Computed values

- rock-salt cadmium(II) telluride, -0.75% [110] uniaxial strain: r2SCAN volume 28 A^3/atom [measured: unstrained CdTe (F-43m): volume = 34.01 Å³/atom (diffraction)]
- cubic calcium titanium oxide: rev-vdW-DF2 electron band mass 0.54 m_0
- Sr3ZrSn2O9 (Pmm2): PBEsol direction-averaged optical dielectric constant 4.399, orientationally averaged refractive index in the long-wavelength limit 2.097
- lead metatantalate (PbTa2O6) (Pnma), -0.8% [001] uniaxial strain: PET-OMAD-S (machine-learned potential) E(ε) − E(0) 0.406 meV/atom, longitudinal stress in uniaxial tension (+) or compression (−) -1.230 GPa
- NbZr2SiO8 (P-4m2), at the lattice parameters of NbZr2TiO8: PBE (remark: doubtful) DOS within ~0.4 eV of E_F 0.215 states/eV per atom
- BaCdF4 (R-3m): PET-MAD-S 1.6 (machine-learned potential) isotropic shear modulus μ (Hill approximation) 12.87 GPa, modulus of elasticity (Hill average) 36.55 GPa, c11 84.72 GPa, c12 76.36 GPa, c13 61.08 GPa, c33 125.0 GPa
- SnSi3C4 (P3m1), under biaxial strain of +3% in the (0001) plane: PBE0 calculated lowest direct bandgap 4.357 eV
- SnGe7S2Se6 (Pm), under biaxial strain of +1.6% in the (001) plane: rev-vdW-DF2 volume 24 A^3/atom
- KSnP (P6_3mc): PBEsol bulk elastic modulus 31 GPa
- SnWS4 (P2/m), under 4 GPa pressure: rev-vdW-DF2 DOS within ~0.2 eV of E_F 0.295 states/eV per atom
- CaBe2Ge2-type SrPt2As2, under biaxial strain of -0.8% in the (100) plane: PBEsol c 9.892 angstrom, ρ 10.70 g/cm^3, average nearest-neighbour interatomic distance 2.655 angstrom, shortest bond length from As to its first coordination sphere 2.463 angstrom, distance from As to its farthest first-shell neighbor 2.579 angstrom, perpendicular strain ε_⊥ along the (100) normal 1.002 %
- AuCu6 (R-3m), -1.5% [0001] uniaxial strain: GFN1-xTB (tight binding) volume 15 A^3/atom
- willemite-II trisilicon tetranitride (I-43d): PET-OMAD-S (machine-learned potential) total energy with respect to the Fd-3m structure 7.05 meV/atom
- t-hafnium dioxide: PBE static dielectric constant ε_0 135 [measured: HfO2 (phase not stated): static permittivity = 25 (298 K)]
- fcc cobalt metal: LDA DOS within ~0.2 eV of E_F 1.182 states/eV per atom, Fermi velocity averaged over the Fermi surface 3.644 10⁵ m/s, spin polarization around the Fermi energy -64.18 %, largest single-site spin moment (m_max) 1.581 μB [measured: Co (cubic close-packed (fcc), nanocrystalline, Fm-3m): ordered moment = 1.8 μB (film, 21.6 nm, for Co, 300 K, SQUID magnetometry)]
- NbMoO5 (Amm2), -0.5% [001] uniaxial strain: PBEsol total magnetic moment per atom 0.1 μB per atom
- CuAl2-type CrSb2 (I4/mcm), spins alternating (001) planes: rSCAN (remark: doubtful: it includes the strain energy of another functional's geometry) ΔE vs. ferromagnetic start 399.0 meV per Cr atom
- zinc-blende SiGe (F-43m): PBE longitudinal sound speed in the polycrystalline material 6.260 km/s, S-wave velocity of the polycrystalline material 3.819 km/s, θ_D from elastic constants 447.4 K
- NaAgCl2 (P4/mmm), +1.6% biaxial strain in the (110) plane: PBEsol static dielectric constant ε_0 11
- W5Mo3 (P2), under 8 GPa pressure: r2SCAN DOS within ~0.2 eV of E_F 0.448 states/eV per atom
- Rb4ZnHgCl8 (Pm), at the lattice parameters of Cs4ZnHgCl8: HSE06@PBE calculated lowest direct bandgap 4.438 eV
- Ca2InVO6 (P4/mmm): PET-OMAD-S (machine-learned potential) volume 12 A^3/atom
- Hf2ZrTi3H6 (Pm), +1.2% [001] uniaxial strain: PBE cell length a 5.645 angstrom, length of lattice vector b 3.111 angstrom, c 7.859 angstrom, ρ 7.218 g/cm^3, average nearest-neighbour interatomic distance 1.922 angstrom, shortest bond length from H to its first coordination sphere 1.872 angstrom
- Hf3TiO8 (Cmmm): PBE (remark: doubtful) hole conductivity effective mass (directional harmonic mean) 0.694 m_0